{"formula": "SrMgTi2O6", "sg": "P4mm", "xc": "PBEsol", "static permittivity": 24.5}
{"formula": "Ti8CN3", "sg": "P2/m", "case": "at 6 GPa", "xc": "r²SCAN", "calculated band gap [eV]": 0.00}
{"formula": "HfTiB2", "sg": "P21/m", "xc": "LDA", "energy of formation [eV/atom]": -0.85}
{"formula": "AlBNAs", "sg": "P3m1", "xc": "optB88-vdW", "remark": "doubtful: it includes the strain energy of another functional's geometry", "energy of formation [eV/atom]": -0.35}
{"formula": "MgPbN2", "sg": "P3m1", "case": "P = 12 GPa", "xc": "PW91", "lowest optical phonon at the zone centre (negative if imaginary) [cm⁻¹]": 82.36}
{"formula": "Na7VO6", "sg": "R3", "xc": "PBE+U", "net moment [μB/atom]": 0.00}
{"formula": "gallium antimonide (GaSb)", "case": "P = 2 GPa", "xc": "HSE06", "remark": "doubtful: the step to a band edge, which was taken from another method's bands, may not hold here", "calculated smallest direct gap [eV]": 1.171, "experimental value": "GaSb (zinc blende, F-43m) at ambient pressure: band gap 0.72 eV (300 K, optical absorption)"}
{"formula": "SnTi3Se8", "sg": "P-4", "xc": "r2SCANh", "calculated band gap [eV]": 1.68}
{"formula": "B3 zinc oxide", "xc": "PBE", "volume [Å³/atom]": 12.4, "experimental value": "ZnO (P63mc): volume 11.80 Å³/atom (diffraction)"}
{"formula": "Fe3CoMnNi", "sg": "P4mm", "xc": "LDA", "density [g/cm³]": 9.511, "mean distance to the nearest neighbour [Å]": 2.397, "lattice constant a [Å]": 2.398, "lattice constant c [Å]": 10.32, "mean distance from the Mn site to its 14 nearest neighbours [Å]": 2.541}
{"formula": "GeSi3O8", "sg": "P3", "case": "biaxially strained by -2.4% in the (0001) plane", "xc": "AM05", "energy relative to the unstrained cell [meV/atom]": 4.604, "mean in-plane stress, positive in tension [GPa]": -2.098}
{"formula": "1T-platinum diselenide", "sg": "P-3m1", "xc": "optB88-vdW", "lowest optical phonon at the zone centre (negative if imaginary) [cm⁻¹]": 159.7}
{"formula": "BST50 (BaSrTi2O6)", "sg": "P4/mmm", "case": "P4/mmm configuration, 33% heteroatomic pairs", "xc": "HSE06", "calculated band gap [eV]": 3.18, "experimental value": "Ba0.5Sr0.5TiO3 (alloy, Pm-3m): optical gap 3.96 eV (film)"}
{"formula": "Pb2TiTaO6", "sg": "Fm-3m", "case": "P = 4 GPa", "xc": "PBE", "density of states within about 0.2 eV of the Fermi level [states/eV per atom]": 0.297}
{"formula": "CuCoNi2", "sg": "F-43m", "xc": "AM05", "density of states within about 0.2 eV of the Fermi level [states/eV per atom]": 1.121, "mean Fermi velocity [10⁵ m/s]": 1.803, "spin polarisation near the Fermi level [%]": -68.81, "largest spin moment on one atom [μB]": 1.636}
{"formula": "Na3SbS4", "sg": "I-43m", "case": "-1% uniaxial strain along [111]", "xc": "PBEsol", "lattice constant a [Å]": 7.100, "density [g/cm³]": 2.960, "mean distance to the nearest neighbour [Å]": 2.557, "shortest distance from Na to its first shell of neighbours [Å]": 2.893, "longest distance from Na to its first shell of neighbours [Å]": 2.927, "mean transverse strain [%]": 0.469, "experimental value": "unstrained Na3SbS4 (cubic, I-43m): a = 7.191 Å"}
{"formula": "Ba2SnRuO6", "sg": "P4/mmm", "xc": "PBEsol", "density of states within about 0.2 eV of the Fermi level [states/eV per atom]": 0.350, "spin polarisation near the Fermi level [%]": -50.46, "largest spin moment on one atom [μB]": 1.434}
{"formula": "Ga4P3As", "sg": "R3m", "xc": "PBEsol", "calculated smallest direct gap [eV]": 1.215}
{"formula": "SnO", "sg": "P63mc", "xc": "LDA", "calculated smallest direct gap [eV]": 1.460, "experimental value": "SnO (P4/nmm): smallest direct gap 2.5 eV"}
{"formula": "MgZn3O4", "sg": "P3m1", "case": "-3.6% (11-20) biaxial strain, out-of-plane dimension fixed", "xc": "PBEsol", "mean distance to the nearest neighbour [Å]": 1.925, "shortest distance from Zn to its first shell of neighbours [Å]": 1.927, "longest distance from Zn to its first shell of neighbours [Å]": 1.948}
{"formula": "cubic copper(I) sulfide", "xc": "SevenNet-l3i5 (machine-learned potential)", "bulk modulus [GPa]": 106}
{"formula": "BaVSb2", "sg": "I4/mmm", "xc": "PET-OMat-S (machine-learned potential)", "remark": "without LO-TO splitting", "top optical phonon [cm-1]": 242}
{"formula": "TaMoS2Te2", "sg": "P3m1", "case": "+2.4% (0001) biaxial strain, out-of-plane dimension fixed", "xc": "PBE+D3(BJ)", "calculated band gap [eV]": 0.00}
{"formula": "TaNbO5", "sg": "Pm", "xc": "r²SCAN", "calculated band gap [eV]": 2.20}
{"formula": "Ge4S5Se3", "case": "two-dimensional crystal, same cell size and shape as Sn4S5Se3", "xc": "HSE06", "calculated band gap [eV]": 1.06}
{"formula": "VSn2S6", "sg": "P-3m1", "xc": "r2SCAN+D3(BJ)", "density of states within about 0.2 eV of the Fermi level [states/eV per atom]": 0.287, "spin polarisation near the Fermi level [%]": 91.63, "largest spin moment on one atom [μB]": 1.279}
{"formula": "YAgO2", "sg": "P-6m2", "case": "initial structure: P-6m2", "xc": "WC", "energy of formation [eV/atom]": -2.12}
{"formula": "α-quartz silica", "case": "P = 5 GPa", "xc": "PBEsol", "volume [Å³/atom]": 11.5, "experimental value": "SiO2 (P3221) at ambient pressure: volume 12.56 Å³/atom (298 K, diffraction)"}
{"formula": "Zn3Bi2", "sg": "Pn-3m", "case": "P = 3 GPa", "xc": "PBEsol", "lattice constant a [Å]": 6.317, "density [g/cm³]": 8.092, "mean distance to the nearest neighbour [Å]": 2.735, "shortest distance from Zn to its first shell of neighbours [Å]": 2.735, "longest distance from Zn to its first shell of neighbours [Å]": 2.735, "change in volume [%]": -5.709}
{"formula": "Ta2CSi", "sg": "Pmmn", "case": "at 12 GPa", "xc": "PBE", "lattice constant a [Å]": 3.041, "lattice constant b [Å]": 4.686, "lattice constant c [Å]": 7.558, "density [g/cm³]": 12.39, "mean distance to the nearest neighbour [Å]": 2.230, "mean distance from the Ta site to its first shell of neighbours [Å]": 2.193}
{"formula": "Pb3Zr2SnO9", "sg": "P4mm", "xc": "PBEsol", "density [g/cm³]": 8.320, "mean distance to the nearest neighbour [Å]": 2.141, "lattice constant a [Å]": 4.122, "lattice constant c [Å]": 12.53, "mean distance from the Zr site to its first shell of neighbours [Å]": 2.078}
{"formula": "Hg3S2Te", "sg": "C2", "case": "P1 configuration, 27% heteroatomic pairs", "xc": "PBE+D3(BJ)", "lattice constant a [Å]": 7.414, "lattice constant b [Å]": 4.385, "lattice constant c [Å]": 9.711, "density [g/cm³]": 8.361, "mean distance to the nearest neighbour [Å]": 2.472}